Compound	Space group	System	Theory	Remark	Result	measured
tellurium dioxide (TeO2)	Ima2	(110)-oriented surface, terminated by O over Te	r2SCAN	-	tensile surface stress averaged over directions 0.9 N/m	-
monoclinic zirconium dioxide	P2_1/c	O monovacancy complexed with substitutional C on the O site (V(O)–C(O))	PBE0	C_O–v_O(+6) may not be converged	transition level above valence band (+6/0) 2.98 eV	-
TiZr2Ba3O9 (10-12) surface	P-3m1	terminated by half a plane of O over Ba3Zr2TiO3	r2SCAN	-	tensile surface stress averaged over directions 0.0 N/m	-
LaSb3O9 (100) surface	Cmcm	terminated by 2 O over LaSb3O5	r2SCAN	-	filled surface states above valence top 0.72 eV; empty surface states below conduction bottom 0.16 eV; tensile surface stress averaged over directions 0.2 N/m	-
In8IrSr2 (101) surface	P4/mmm	terminated by half a plane of In over In and Sr	r2SCAN	-	tensile surface stress averaged over directions 0.6 N/m	-
orthorhombic beryllium silicon nitride	-	neutral Be monovacancy (V(Be)), at the Be-rich extreme	r2SCAN	-	unrelaxed formation energy 8.01 eV; change of net moment 2 μB	-
AlGaN (Al fraction 0.75)	P6_3mc	random solid solution	HSE06	-	calculated band gap with spin-orbit coupling 4.89 eV; calculated gap bowing 0.58 eV	Al0.75Ga0.25N (alloy, wurtzite, P63mc): band gap = 5.25 eV (film, 300 K, deep-UV photoluminescence)
LaPO4	P21/c	(011) surface, ending in O over O and La, from the bulk band edges	r2SCAN	-	ionization potential 7.42 eV	-